Computed values

[PET-OMAD-S (machine-learned potential)] Y2LuB6 [R-3m]: Hill shear modulus = 145.2 GPa, E_VRH = 337.4 GPa, frequency of the highest optical mode at Γ in the computed cell = 666.5 cm⁻¹, energy relative to the composition-weighted average of YB2 and LuB2 in their P6/mmm forms = 10.26 meV/atom, ν_VRH = 0.162, longitudinal wave velocity of the polycrystalline aggregate = 7.323 km s⁻¹
[PBEsol] trigonal magnesium bismuthide: Hill shear modulus = 15.74 GPa, E_VRH = 41.76 GPa, second-order elastic constant C11 = 62.72 GPa, second-order elastic constant C12 = 35.96 GPa, second-order elastic constant C13 = 23.35 GPa, second-order elastic constant C33 = 70.59 GPa [lab value: shear modulus 13.4 GPa (resonant ultrasound spectroscopy), Young's modulus 36 GPa (by resonant ultrasound spectroscopy)]
[PBEsol] InGa2PAs2 [I-4m2]: Hill shear modulus = 37.82 GPa, E_VRH = 95.79 GPa, second-order elastic constant C11 = 126.2 GPa, second-order elastic constant C12 = 26.99 GPa, second-order elastic constant C13 = 50.99 GPa
[PBEsol] In2AlAs3 [I-4m2]: Hill shear modulus = 30.22 GPa, E_VRH = 77.78 GPa, second-order elastic constant C11 = 108.3 GPa, second-order elastic constant C12 = 27.73 GPa, second-order elastic constant C13 = 47.42 GPa
[PET-OMAD-S (machine-learned potential)] ordered Hf0.75Zr0.25N [P4/mmm]: Hill shear modulus = 151.8 GPa, E_VRH = 381.4 GPa, second-order elastic constant C11 = 451.8 GPa, second-order elastic constant C12 = 226.8 GPa, second-order elastic constant C13 = 104.6 GPa, second-order elastic constant C33 = 577.0 GPa
[PET-OMAD-S (machine-learned potential)] cadmium selenide (CdSe) [Cmc21]: Hill shear modulus = 14.18 GPa, E_VRH = 38.96 GPa, second-order elastic constant C11 = 70.66 GPa, second-order elastic constant C12 = 44.71 GPa, second-order elastic constant C13 = 37.21 GPa, second-order elastic constant C33 = 82.01 GPa [lab value: CdSe (P63mc): shear modulus 15.3 GPa, Young's modulus 42 GPa]
[PBEsol] SnSi5 [I-4m2]: Hill shear modulus = 50.33 GPa, E_VRH = 125.2 GPa, second-order elastic constant C11 = 155.5 GPa, second-order elastic constant C12 = 33.79 GPa, second-order elastic constant C13 = 55.46 GPa
[PET-OMAD-S (machine-learned potential)] indium(I) iodide (InI) [Cmcm], under 1 GPa pressure: Hill shear modulus = 11.52 GPa, E_VRH = 29.96 GPa, ν_VRH = 0.300, longitudinal wave velocity of the polycrystalline aggregate = 2.573 km s⁻¹, polycrystalline shear wave velocity = 1.375 km s⁻¹, Debye temperature from elastic constants = 142.7 K
[PBE] Na4HI3 [Pm-3m]: Hill shear modulus = 8.82 GPa, E_VRH = 22.20 GPa, frequency of the highest optical mode at Γ in the computed cell = 250.7 cm⁻¹, ν_VRH = 0.259, longitudinal wave velocity of the polycrystalline aggregate = 2.970 km s⁻¹, polycrystalline shear wave velocity = 1.694 km s⁻¹
[PET-OMAD-S (machine-learned potential)] IrCuAl2 [P4/mmm]: Hill shear modulus = 71.98 GPa, E_VRH = 189.1 GPa, second-order elastic constant C11 = 246.8 GPa, second-order elastic constant C12 = 122.3 GPa, second-order elastic constant C13 = 148.9 GPa, second-order elastic constant C33 = 193.7 GPa
[PET-OMAD-S (machine-learned potential)] NbSiC2 [P-4m2]: Hill shear modulus = 65.12 GPa, E_VRH = 176.1 GPa, second-order elastic constant C11 = 327.3 GPa, second-order elastic constant C12 = 94.53 GPa, second-order elastic constant C13 = 158.5 GPa, second-order elastic constant C33 = 316.3 GPa
[PET-OMAD-S (machine-learned potential)] wurtzite aluminum antimonide: Hill shear modulus = 26.80 GPa, E_VRH = 68.67 GPa, second-order elastic constant C11 = 89.40 GPa, second-order elastic constant C12 = 35.99 GPa, second-order elastic constant C13 = 28.92 GPa, second-order elastic constant C33 = 104.4 GPa [lab value: AlSb (F-43m): shear modulus 31.9 GPa; AlSb (zincblende, F-43m): Young's modulus 79.4 GPa (isotropic polycrystal average)]